First-principles data

The (001) surface plane of layered perovskite TiSr₂O₄ (6.3 Å film) was studied in PBEsol, where its E_vac − E_VBM equals 4.07 eV.

Within PBEsol, the (010) surface of Nb2AsP (space group Imm2) (3.4 Å film) is found to have an E_vac − E_VBM of 4.92 eV.

Within PBE, the (100) surface plane of Zn₄HgSe₄Te (space group Imm2) (8.4 Å film) is found to have an E_vac − E_VBM of 5.40 eV.

A sheet of In2SeS (space group P-3m1) (1 layer) was studied in LDA (remark: doubtful), where its E_vac − E_VBM equals 6.42 eV.

Within r2SCAN, the (001) surface of rock-salt LaAs (space group Fm-3m) (15.5 Å film) is found to have an E_vac − E_VBM of 3.82 eV.

Within r2SCAN, the (010) surface plane of ordered AlAs₀.₅P₀.₅ (space group Pmc2₁) (13.6 Å film) is found to have an E_vac − E_VBM of 5.61 eV.

Within PBEsol+D3(BJ), the (010) surface plane of Be₃MgO₄ (space group Cm) (4.3 Å film) is found to have an E_vac − E_VBM of 5.85 eV.

A sheet of alpha-SnSe (space group Pnma) (2 layers) was studied in HSE06@PBE, where its E_vac − E_VBM equals 4.63 eV. Experimentally, SnSe (orthorhombic (GeS-type, Pnma)) has an ionisation energy of 4.92 eV ((100) face, XPS secondary cut-off).

Within PBE0@PBE, the (10-10) surface of wurtzite CdS (space group P63mc) (10.9 Å film) is found to have an E_vac − E_VBM of 6.99 eV. When CdS (P63mc) is measured, the ionisation energy is 7.21 eV.

Within HSE06, a sheet of ordered W₀.₅Mo₀.₅Te₂ (space group Cm) (3 layers) (remark: doubtful) is found to have an E_vac − E_VBM of 4.98 eV.

Within HSE06@PBE, the (001) surface plane of rocksalt MgSe (space group Fm-3m) (13.6 Å film) is found to have an E_vac − E_VBM of 5.85 eV.

Within PBEsol, the (001) surface of KF (space group Fm-3m) (16.3 Å film) is found to have an E_vac − E_VBM of 6.03 eV. As measured, KF (Fm-3m) has an ionisation energy of 10.44 eV (photoelectric threshold).